crystal & space group & system & theory & remark & result & measured \\
\hline
Li₃PS₄ & I-42m & (110) in-plane biaxial strain of +1.5%, no out-of-plane cell relaxation & PBE+D3(BJ) & doubtful & hole mass (harmonic mean over directions) 1.551 m_e & - \\
ScGe2SbTe5 & P3m1 & +3% biaxial strain in the (0001) plane & GLLB-SC & - & hole mass (harmonic mean over directions) 0.133 m_e & - \\
Cu2O & Pn-3m & - & DFT (PBEsol) & - & hole mass (harmonic mean over directions) 0.357 m_e & hole mass 0.58 m_e (cyclotron resonance) \\
ordered Ba₀.₅Sr₀.₅ZrO₃ & I-42m & - & DFT (PBEsol) & doubtful & hole mass (harmonic mean over directions) 2.923 m_e & - \\
delafossite CuAlO₂ & R-3m & (0001) in-plane biaxial strain of +1.6%, no out-of-plane cell relaxation & DFT (PBEsol) & doubtful & hole mass (harmonic mean over directions) 2.664 m_e & unstrained CuAlO2 (delafossite 3R, R-3m): hole mass 0.9 m_e (single crystal, in the basal plane, 300 K, ARPES) \\
K2GeBr6 & Fm-3m & - & DFT (PBE) & doubtful & hole mass (harmonic mean over directions) 1.183 m_e & - \\
In3Al2GaP3As3 & Cm & -1% uniaxial strain along [001] & DFT (PBE) & - & hole mass (harmonic mean over directions) 0.142 m_e; energy relative to the unstrained cell 0.742 meV/atom; uniaxial stress, positive in tension -0.940 GPa & - \\
ordered AgCl₀.₆Br₀.₄ & Immm & - & GFN1-xTB (tight binding) & - & hole mass (harmonic mean over directions) 1.056 m_e & - \\